* ordered Sc0.5Al0.5N (I41/amd): PBEsol formation energy -1.62 eV/atom
* Al1 Ga1 In1 P3 (Imm2): PBE softest optical mode frequency at q = 0 (negative if unstable) 75.00 1/cm, average high-frequency dielectric constant 10.00, isotropically averaged refractive index n(λ → ∞) 3.162
* (10-10) wurtzite LiCl surface, 13.6 Å thick film: HSE06 EA 1.43 eV
* BaMg2Bi2 (P-3m1), Cs substituting for Ba, 1 in 6: PET-OMat-S (machine-learned potential) substitution energy E_sub 1.59 eV
* HfZr2Si3O12 (P2): PBEsol mean separation ⟨d⟩ between hafnium and its 4 closest neighbors 1.937 angstrom, mean separation ⟨d⟩ between zirconium and its 4 closest neighbors 1.988 angstrom
* TiMoN2 (P-6m2), Sb substituting for Mo, 25% Sb: LDA N(E) within ~0.4 eV of E_F 0.422 states/eV per atom
* Al3 Cu1 Pt1 (P3m1), neutral N interstitial (N_i), 30-site supercell: PBEsol N(E) within ~0.4 eV of E_F 0.207 states/eV per atom
* BiTaTe4 (Pmn21), (100) surface, 3.9 Å film: PW91 EA 3.46 eV
* (010) S1 Te2 Zn3 surface (Cm), 18.9 Å thick film: HSE06@PBE EA 3.71 eV
* ordered Hf0.5Zr0.25Ti0.25N (P-1): PBEsol N(E) within ~0.4 eV of E_F 0.365 states/eV per atom
* Mo1 S1 Se1 (P3m1): PBE+D3(BJ) calculated E_g 0.26 eV; vs experiment: Mo1 S1 Se1 (P3m1): optical gap 1.68 eV (film, 1 layer, photoluminescence)
* PdNiBi2 (P-3m1): PBE a 4.247 angstrom, c 5.515 angstrom, mass per unit volume 11.24 g cm⁻³, mean nearest-neighbour distance 2.760 angstrom, minimum nearest-neighbour distance 2.757 angstrom
* (010) Co1 Ni1 Si2 surface (Pmc21), 11.6 Å thick film: PBE surface energy 2.91 J/m²
* (11-20) Cd1 Li4 P2 surface (R-3m), 10.9 Å thick film: HSE06@PBE VBM depth below vacuum 4.75 eV
* (110) ordered Mg0.75Zn0.25O surface (P4/mmm), 6.3 Å thick film: PBE+D3(BJ) EA 2.48 eV
* C1 Ge2 O2 (I-4m2), N atom occupying an O lattice site (N_O), (001) biaxial strain ε_∥ = -0.5% (ordered-cell indexing), 1 of 10 sublattice sites: PBE+D3(BJ) net spin magnetic moment per cell 1 μ_B
* TiRuO4 (Cmmm), (100) surface, 9.7 Å film: WC E_vac − E_F 5.79 eV
* (110) beta-SrSi2 surface, 6.2 Å thick film: PBE+D3 E_vac − E_F 3.41 eV
* CdCl2-type NiI2 (R-3m), 2D sheet, 4-layer stack: LDA (remark: not the ground state) E_vac − E_F 5.29 eV
* rock-salt AlAs (Fm-3m), Se atom occupying an As lattice site (Se_As), 1 of 27 replaced: r2SCAN (remark: doubtful) N(E) within ~0.4 eV of E_F 0.262 states/eV per atom
* alpha-quartz SiO2, neutral native O interstitial (O_i), 27-atom host supercell, O-rich regime: MACE-MPA-0 (machine-learned potential) ΔE_f 2.02 eV
* (100) Mo1 Ti1 surface (Cmmm), 7.9 Å thick film: PBE E_vac − E_F 3.65 eV
* ordered AlAs0.5Sb0.5 (R3m), Be atom occupying an Al lattice site (Be_Al) (next to 1 As and 3 Sb), 1 of 14 replaced: PBEsol a 4.136 angstrom, c 20.60 angstrom, mean distance between the dopant and its 4 nearest neighbours 2.374 angstrom, volume change per atom -2.343 %
* SnC2Si2 (Cm): PBEsol calculated E_g 0.00 eV
* (11-20) As1 I1 Mg2 surface (R3m), 11.0 Å thick film: PBEsol VBM depth below vacuum 4.96 eV
* Ag1 Al2 Ni1 (C2/m): PBE cell volume per atom 14.7 Å^3/atom
* (001) fcc Co surface, 5.2 Å thick film: WC magnetization M 1.78 μB/atom
* Nb1 Se4 W1 (P-6m2), Sb atom occupying a W lattice site (Sb_W), 1 of 4 replaced: rVV10 substitution energy E_sub 3.24 eV
* ordered In0.5Ga0.5P0.5Sb0.5 (Cm): PBEsol a 14.05 angstrom, b-axis length 4.231 angstrom, c 7.328 angstrom, mass per unit volume 5.224 g cm⁻³, mean nearest-neighbour distance 2.485 angstrom, angle between the a and c axes of the conventional cell 100.1 deg
* ordered In0.5Ga0.5P0.5As0.5, thin (11-20)-oriented layer, ca. 8 Å thick, in the ordered crystal's own setting: HSE06@PBE calculated minimum direct band gap 2.086 eV
* (10-10) In1 Na1 O2 surface (R-3m), 3.8 Å thick film: WC E_vac − E_F 5.10 eV
* ordered GaTe0.5Se0.5 (P63mc): r2SCAN+D3(BJ) a 3.921 angstrom, c 16.53 angstrom